First-principles data

Formula, Symmetry, System, Theory, Average volume per atom [Å3/atom], experimental value
TiMoCN, P3m1, +1% uniaxial strain along [1-100], PBE, 10.4, -
zinc-blende AlP, F-43m, -, r2SCAN+D3(BJ), 20.3, -
monoclinic YScTi2O7, "C2, no. 5", -, PBEsol, 13.7, -
tetragonal ZrTi3O8, "P-4m2, no. 115", under uniaxial strain of +0.75% in the [110] direction, PBEsol, 12.1, -
L12 ScAl3, Pm-3m, at 8 GPa, PBEsol, 15.7, -
monoclinic TiHfMoSi6, "P2, no. 3", -, r2SCAN, 14.4, -
ZrTa2Mo, P2/m, at 10 GPa, PBE, 17.6, -
orthorhombic SnGe2SiO8, "Imm2, no. 44", -, PBEsol, 9.7, -
tetragonal Ba2GaTaO6, "P4/mmm, no. 123", -, MACE-MPA-0 (machine-learned potential), 13.8, -
rhombohedral PbZnSe2, "R-3m, no. 166", -, PBE, 24.3, -
tetragonal Pb2HfTiO6, "I4mm, no. 107", -, SevenNet-0 (machine-learned potential), 13.7, -
tetragonal FeNi3, "P4/mmm, no. 123", -, PET-OMat-S (machine-learned potential), 11.0, FeNi3 (Pm-3m): volume 11.14 Å³/atom (diffraction)